Calculated properties

Crystal & Case & Theory & E_g (PBEsol+U+V) [eV] & experiment \\
\hline
B-phase vanadium(IV) oxide & element: V & PBEsol+U+V (U and V by linear response) & 1.70 & band gap = 0.6 eV (give or take 0.1, in a phase that strain holds, at an unstated temperature, by infrared spectroscopy and ellipsometry, on a twinned crystal) \\